the Ta-Zr-Mo compound TaZrMo4 in F-43m, #216 was studied in DFT-HSE06, where its bulk modulus equals 233 GPa.
In the lab, TlBr (Pm-3m) shows a volume of 31.52 Å³/atom (diffraction). rock-salt TlBr in Fm-3m, #225 was studied in DFT-r2SCAN, where its atomic volume equals 37.3 Å^3/atom.
Within DFT-r2SCAN, the Ta-Ti-Ni-Al compound Ta2TiNi6Al3 in Immm, #71 is found to have a mean separation ⟨d⟩ between tantalum and its 8 closest neighbors of 2.559 Å.
Within PET-MAD-S 1.6 (machine-learned potential), the Hf-Rh-Zn compound Hf4RhZn in P4/mmm, #123 (remark: without LO-TO splitting) is found to have a highest-frequency Γ mode without LO–TO splitting of 164 cm^-1.
Within HSE06+D3(BJ), CuSiO3 in Pmma, #51 (+1% biaxial strain in the (001) plane, other dimensions held) (remark: not the ground state) is found to have a net magnetization of 0.20 μB per atom.
MgCdPbZnSe4 in I-4, #82 was studied in DFT-r2SCAN, where its lowest Γ-point phonon frequency excluding acoustic modes (imaginary reported as negative) equals 42.77 cm^-1, its mean electronic dielectric constant ε_∞ equals 6.284, its isotropically averaged refractive index n(λ → ∞) equals 2.507 and its birefringence (n_e − n_o) equals -0.140.
Measurements on ZnTe (P63mc) find a band gap of 2.3 eV (nanostructure, micro-photoluminescence of single nanowires at room temperature). Within DFT-HSE06, wurtzite ZnTe in P6_3mc, #186 is found to have a computed band-gap energy of 2.19 eV.
Rh3Al5 in P-6m2 was studied in DFT-HSE06, where its elastic modulus C44 equals 13.64 GPa, its ν_H equals 0.395, its v_L (polycrystal) equals 5.196 km/s, its isotropic aggregate V_S equals 2.163 km/s and its θ_D from elastic constants equals 297.7 K.
Within DFT-PBEsol, NaCaCdAs in F-43m is found to have a formation energy from the elements of -0.48 eV atom⁻¹.
SiGeSb in P-3m1, #164 was studied in HSE12s+SOC, where its atomic volume equals 30.7 Å^3/atom.
La3O4Br in P4/mmm, #123 was studied in MACE-MPA-0 (machine-learned potential), where its elastic modulus C44 equals 0.53 GPa and its ν_H equals 0.372.
ReAlSn in I4mm was studied in DFT-HSE06, where its computed direct gap E_g,dir equals 1.531 eV.
Within DFT-PBEsol, the Ta-Ti-Co-Al compound TaTiCo4Al4 in Cmmm, #65 is found to have a formation energy from the elements of -0.30 eV atom⁻¹.
Experiment gives KAuF6 (R-3m) a volume of 14.83 Å³/atom (diffraction). KAuF6 (potassium gold fluoride) in R-3m, #166 was studied in optPBE-vdW, where its atomic volume equals 15.6 Å^3/atom.
Pb4HgZnTe6 (lead mercury zinc telluride) in P3m1, #156 was studied in TASK, where its computed band-gap energy equals 1.23 eV.
Be3Zn2Se2Te3 in R3m, #160 was studied in DFT-r2SCAN, where its hole effective mass m_h* harmonically averaged over directions equals 0.352 mₑ.
Within DFT-r2SCAN, CuGa3P2Se2 in P-4m2, #115 is found to have a θ_D from elastic constants of 353.4 K.
Within PET-OMat-S (machine-learned potential), Li4SrSb2 (lithium strontium antimonide) in R-3m, #166 is found to have a lowest Γ-point phonon frequency excluding acoustic modes (imaginary reported as negative) of 61.64 cm^-1.
As measured, CaGe2O5 (P-1) has c = 6.862 Å (powder X-ray diffraction, on the paper's own axes). As measured, CaGe2O5 (phase not stated) has a density of 4.86 g/cm³. triclinic CaGe2O5 was studied in DFT-HSE06, where its a-axis lattice constant equals 5.454 Å, its cell length b equals 5.517 Å, its unit cell dimension c equals 6.905 Å, its calculated density equals 4.821 g/cm^3, its avg. NN distance r_NN equals 1.835 Å and its minimum first-shell coordination distance d_min of Ge equals 1.746 Å.
Be3CdSe2Te2 in R3m was studied in DFT-PBEsol, where its lowest Γ-point phonon frequency excluding acoustic modes (imaginary reported as negative) equals 37.95 cm^-1, its mean electronic dielectric constant ε_∞ equals 7.241 and its isotropically averaged refractive index n(λ → ∞) equals 2.691.
Within N12-SX, Cs4TlCl5 in I4 (-2.4% uniaxial strain along [100]) is found to have a computed band-gap energy of 5.23 eV.
Within DFT (LDA), SnHgS2 in R3m is found to have a formation energy from the elements of -0.30 eV atom⁻¹.
Within Stillinger-Weber (force field), ZnS (zinc sulfide) in P3m1, #156 (-2% biaxial strain in the (11-20) plane) is found to have an energy relative to the unstrained structure of 5.493 meV atom⁻¹ and an average in-plane stress (tensile positive) of -2.426 GPa.
Within DFT-PBEsol, the Sc-Zr-Zn compound Sc2ZrZn6 in P6/mmm, #191 is found to have a formation energy from the elements of -0.36 eV atom⁻¹.
Within DFT (LDA), Al4TiSnO10 (aluminum titanium tin oxide) in Amm2, #38 (remark: doubtful) is found to have a hole effective mass m_h* harmonically averaged over directions of 1.338 mₑ.
ZnSc2In in Cmcm was studied in DFT-r2SCAN (remark: doubtful: the cells may differ in a second way, such as a distortion that only some of them made, so their differences needn't come from the stated change), where its electron-phonon coupling strength λ equals 0.213 and its electron mean free path (EMFP) at 300 K equals 6.338 nm.
Experimentally, unstrained AgGaSe2 (I-42d) has a band gap of 1.8 eV. chalcopyrite AgGaSe2 (+1.6% uniaxial strain along [110]) was studied in DD-r2SCANH, where its computed band-gap energy equals 1.55 eV.
Zr3IrCuNiAl3 in P-6, #174 was studied in SOGGA, where its formation energy from the elements equals -0.68 eV atom⁻¹.
Within DFT (LDA), CaPdO3 (calcium palladium oxide) in Cmcm, #63 (remark: doubtful) is found to have a hole effective mass m_h* harmonically averaged over directions of 2.101 mₑ.
CuCd2Zn3O6 (copper cadmium zinc oxide) in R3, #146 was studied in PET-OMat-S (machine-learned potential), where its atomic volume equals 13.7 Å^3/atom.
Experiment gives unstrained CrCo2In (Heusler, Fm-3m) a saturation moment per atom of 0.275 μB. Within r2SCAN+rVV10, L21 CrCo2In (on the lattice of TiCo2In) is found to have a net magnetization of 1.06 μB per atom.
Within DFT-r2SCAN, CdZn2HgSeTe3 in Cm (+2% biaxial strain in the (001) plane) (remark: without LO-TO splitting) is found to have a highest-frequency Γ mode without LO–TO splitting of 176 cm^-1.